{"compound": "tetragonal Mn₄RhCo₃", "space_group": "I4/mmm, tetragonal", "method": "r2SCAN+rVV10", "volume [Å³ per atom]": 12}
{"compound": "cubic Fe₇InCN", "space_group": "F4̄3m, cubic", "method": "r2SCAN", "volume [Å³ per atom]": 12}
{"compound": "monoclinic SrMgCdSbBi", "space_group": "Cm, monoclinic", "method": "PBEsol", "volume [Å³ per atom]": 30}
{"compound": "cubic Ga₃FeN₄", "space_group": "P4̄3m, cubic", "method": "r2SCAN", "remark": "not the ground state", "volume [Å³ per atom]": 12}
{"compound": "orthorhombic Hf₂ZrNi₄Si₄", "space_group": "Immm, orthorhombic", "method": "r2SCAN", "volume [Å³ per atom]": 14}
{"compound": "Y10CdAg", "space_group": "I4/mmm", "method": "vdW-DF3-opt1", "volume [Å³ per atom]": 29}
{"compound": "tetragonal SrPd₂ZnAl", "space_group": "I4̄m2, tetragonal", "method": "PBEsol", "volume [Å³ per atom]": 19}
{"compound": "orthorhombic ScAl₄N₅", "space_group": "Imm2, orthorhombic", "method": "PET-MAD-S 1.6 (machine-learned potential)", "volume [Å³ per atom]": 11}
{"compound": "cubic VWCr₂", "space_group": "Fm3̄m, cubic", "method": "MACE-MPA-0 (machine-learned potential)", "volume [Å³ per atom]": 13}
{"compound": "Hf2ZrZnP", "space_group": "Cmc21", "method": "PET-OMAD-S (machine-learned potential)", "volume [Å³ per atom]": 19}
{"compound": "tetragonal In₂AlN₃", "space_group": "I4̄m2, tetragonal", "method": "r2SCAN", "volume [Å³ per atom]": 14}
{"compound": "monoclinic CuAu₃Ag₂Zn₈", "space_group": "Pm, monoclinic", "method": "r2SCAN", "volume [Å³ per atom]": 16}
{"compound": "Pd5PtPb14", "space_group": "I4mm", "method": "PET-OMAD-S (machine-learned potential)", "volume [Å³ per atom]": 25}
{"compound": "MnRuCoSn", "space_group": "F-43m", "method": "PBEsol", "volume [Å³ per atom]": 14}
{"compound": "trigonal Zn₅HgSe₄Te₂", "space_group": "P31m, trigonal", "method": "PBEsol", "volume [Å³ per atom]": 25}
{"compound": "ThCu2P2", "space_group": "P-3m1", "experiment": "volume = 18.18 Å³/atom (diffraction)", "method": "r2SCAN", "volume [Å³ per atom]": 18}